Zr2AlKO6 in Amm2 was studied in r2SCAN, where its formation energy equals -3.1 eV atom⁻¹. manganese telluride (MnTe) in P63/mmc was studied in HSEsol (remark: not the ground state), where its net magnetic moment μ equals 2.3 μ_B/atom. Within LDA, Pd3Bi2Te2 in R-3m is found to have a calculated electronic band gap of 0.0 eV. Measurements on unstrained ScNaO2 (R-3m) find a = 3.166, c = 16.27 Å (diffraction). Within PBEsol, O3-ScNaO2 in R-3m (+1.5% (0001) biaxial strain) is found to have a length of lattice vector a of 3.198 Å, a unit-cell parameter c of 16.11 Å, a volumetric mass density of 3.489 g/cm3, a ⟨d_NN⟩ of 2.217 Å, a min. Sc–1NN distance of 2.142 Å and a longest Sc bond length in the first coordination shell of 2.142 Å. Measurements on Nb (Im-3m) find a bulk modulus of 171 GPa (bcc). Within revPBE, Nb in Im-3m is found to have a bulk modulus B of 166 GPa. When unstrained WO3 (P21/c) is measured, the smallest direct gap is 3.5 eV (direct optical gap, photoelectrochemical). Within PBEsol, tungsten trioxide (WO3) in Pm-3m (+1% (001) biaxial strain, out-of-plane dimension fixed) is found to have a calculated E_g (direct) of 1.536 eV. Measurements on Cd0.5Ca0.5O (alloy, Fm-3m) find an optical gap of 2.83 eV. Within HSEsol+SOC, CdCaO2 in P4/mmm is found to have a calculated electronic band gap of 1.7 eV. Zn2HgCd5Se8 in P3m1 (under uniaxial strain of +2% in the [0001] direction) was studied in Stillinger-Weber (force field), where its strain energy equals 2.596 meV atom⁻¹ and its uniaxial stress (+ tensile, − compressive) equals 1.606 GPa. Within PBEsol, PbHgPt10Si2 in Pmmm (-1.5% (100) biaxial strain, out-of-plane dimension fixed) is found to have a DOS within ~0.4 eV of E_F of 0.428 states/eV per atom, a strain energy of 10.97 meV atom⁻¹ and a mean in-plane normal stress in the tension-positive convention of -7.560 GPa. Within PBEsol, Hf2BaSrO6 in P4/mmm (remark: doubtful: it includes the strain energy of another functional's geometry) is found to have a formation energy of -3.4 eV atom⁻¹. Within GW (G0W0 from PBE), cubic strontium fluoride (under 8 GPa pressure) is found to have a calculated E_g (direct) of 10.58 eV. Al3Sc5N8 in R-3m (under 8 GPa pressure) was studied in r2SCAN, where its m_e* equals 0.34 m_0. Ga4Sr in I4/mmm was studied in PBE, where its ρ_0λ along c equals 43.12 10⁻¹⁶ Ω m². Within PBE, NbMoV2O8 in Pmmm is found to have a length of lattice vector a of 2.922 Å, a cell length b of 6.670 Å, a unit-cell parameter c of 6.756 Å, a volumetric mass density of 5.280 g/cm3, a ⟨d_NN⟩ of 1.977 Å and a min. Nb–1NN distance of 1.978 Å. Within r2SCAN, WGeSi in Cm (-3% uniaxial strain along [010]) is found to have a length of lattice vector a of 8.671 Å, a cell length b of 3.170 Å, a unit-cell parameter c of 12.75 Å, a volumetric mass density of 11.26 g/cm3, a ⟨d_NN⟩ of 2.610 Å and a min. Si–1NN distance of 2.575 Å. Within HSEsol, InAlNSb in Pmm2 is found to have a calculated electronic band gap of 0.0 eV.